Crystal	Symmetry	Method	Result	observed
anti-litharge copper(I) iodide	-	r²SCAN+D4	smallest energy separation to the next band among states near the valence band maximum 0.00 eV; lowest hole effective mass in any crystal direction 0.67 mₑ; maximum eigenvalue of the hole effective-mass tensor 1.35 mₑ; energy separation to the next band at the valence band maximum 0.00 eV; average in-plane hole effective mass 0.67 mₑ	CuI (γ, F-43m): hole mass = 1.4 m_e
orthorhombic ZnIBr	Pmmn	r²SCAN+D4	smallest energy separation to the next band among states near the valence band maximum 0.00 eV; lowest hole effective mass in any crystal direction 0.36 mₑ; energy separation to the next band at the valence band maximum 0.13 eV; avg. intralayer electron eff. mass 0.28 mₑ	-
LuHgSI	Pmmn	r²SCAN+D4	smallest energy separation to the next band among states near the valence band maximum 1.28 eV; lowest hole effective mass in any crystal direction 0.49 mₑ; maximum eigenvalue of the hole effective-mass tensor 21.14 mₑ; energy separation to the next band at the valence band maximum 1.62 eV; ratio of maximum to minimum in-plane electron effective mass 3.5; smallest principal electron effective mass in the layer plane 0.33 mₑ	-
orthorhombic Li$_{3}$(OH)$_{2}$I	Pmmn	r²SCAN+D4	smallest energy separation to the next band among states near the valence band maximum 0.00 eV; lowest hole effective mass in any crystal direction 0.29 mₑ; energy separation to the next band at the valence band maximum 0.03 eV; maximum-to-minimum intralayer m$_{h}$* ratio 174.1; in-plane m*$_{h}$,min 0.29 mₑ	-
ilmenite-type NiMnO$_{3}$	R-3	r²SCAN+U	smallest energy separation to the next band among states near the valence band maximum 0.00 eV; lowest hole effective mass in any crystal direction 1.62 mₑ; maximum eigenvalue of the hole effective-mass tensor 2.10 mₑ; energy separation to the next band at the valence band maximum 0.49 eV; magnitude of the exchange splitting of the conduction band edge 0.69 eV; energy separation between the VBM and the opposite-spin valence band edge 0.08 eV	-
2H-MoS2	P63/mmc	r²SCAN+D4	smallest energy separation to the next band among states near the valence band maximum 0.52 eV; lowest hole effective mass in any crystal direction 0.72 mₑ; maximum eigenvalue of the hole effective-mass tensor 0.88 mₑ; energy separation to the next band at the valence band maximum 1.09 eV; average in-plane hole effective mass 0.72 mₑ	hole mass = 0.8 m_e (2H, in the basal plane, 20 K, ARPES)
tetragonal Zn$_{2}$SeCl$_{2}$	I-4m2	r²SCAN+D4	smallest energy separation to the next band among states near the valence band maximum 0.00 eV; lowest hole effective mass in any crystal direction 0.60 mₑ; maximum eigenvalue of the hole effective-mass tensor 10.15 mₑ; energy separation to the next band at the valence band maximum 0.00 eV; avg. intralayer electron eff. mass 0.28 mₑ	-
NaMnIO6	P312	r²SCAN+U	smallest energy separation to the next band among states near the valence band maximum 0.02 eV; lowest hole effective mass in any crystal direction 5.52 mₑ; maximum eigenvalue of the hole effective-mass tensor 7.88 mₑ; energy separation to the next band at the valence band maximum 0.13 eV	-
příbramite (copper antimony diselenide)	Pnma	r²SCAN+D4	smallest energy separation to the next band among states near the valence band maximum 0.29 eV; lowest hole effective mass in any crystal direction 0.24 mₑ; maximum eigenvalue of the hole effective-mass tensor 1.04 mₑ; energy separation to the next band at the valence band maximum 0.43 eV	-
perovskite InCrO$_{3}$	-	r²SCAN+U	smallest energy separation to the next band among states near the valence band maximum 0.03 eV; lowest hole effective mass in any crystal direction 2.70 mₑ; maximum eigenvalue of the hole effective-mass tensor 5.20 mₑ; energy separation to the next band at the valence band maximum 0.14 eV; magnitude of the exchange splitting of the conduction band edge 0.00 eV; energy separation between the VBM and the opposite-spin valence band edge 0.00 eV	-
GaTeCl	Pnnm	r²SCAN+D4	smallest energy separation to the next band among states near the valence band maximum 0.00 eV; lowest hole effective mass in any crystal direction 0.21 mₑ; maximum eigenvalue of the hole effective-mass tensor 3.02 mₑ; energy separation to the next band at the valence band maximum 0.15 eV; average in-plane hole effective mass 0.33 mₑ	-
rhombohedral GST124	R3m	r²SCAN+D4	smallest energy separation to the next band among states near the valence band maximum 0.54 eV; lowest hole effective mass in any crystal direction 0.22 mₑ; maximum eigenvalue of the hole effective-mass tensor 0.64 mₑ; energy separation to the next band at the valence band maximum 1.25 eV; complexity factor N$_{v}$*K* for electrons 20.8	-
rhombohedral Li$_{2}$BiCuI$_{6}$	R3	r²SCAN+D4	smallest energy separation to the next band among states near the valence band maximum 0.00 eV; lowest hole effective mass in any crystal direction 1.47 mₑ; energy separation to the next band at the valence band maximum 0.00 eV; average in-plane hole effective mass 1.47 mₑ	-
Bi4SI2	C2/m	r²SCAN+D4	smallest energy separation to the next band among states near the valence band maximum 0.47 eV; lowest hole effective mass in any crystal direction 0.11 mₑ; maximum eigenvalue of the hole effective-mass tensor 0.37 mₑ; energy separation to the next band at the valence band maximum 0.57 eV; maximum electron or hole effective mass over all directions 0.37 mₑ	-
monoclinic bismuth bromide	P2$_{1}$/c	r²SCAN+D4	smallest energy separation to the next band among states near the valence band maximum 0.00 eV; lowest hole effective mass in any crystal direction 2.45 mₑ; maximum eigenvalue of the hole effective-mass tensor 12.13 mₑ; energy separation to the next band at the valence band maximum 0.10 eV; average effective mass of the heavier carrier 3.54 mₑ; mean effective mass ratio max(m$_{e}$*, m$_{h}$*)/min(m$_{e}$*, m$_{h}$*) 5.02	-
ScSeBr	Pmmn	r²SCAN+D4	smallest energy separation to the next band among states near the valence band maximum 0.18 eV; lowest hole effective mass in any crystal direction 0.30 mₑ; maximum eigenvalue of the hole effective-mass tensor 31.6 mₑ; energy separation to the next band at the valence band maximum 0.25 eV; average in-plane hole effective mass 0.40 mₑ	-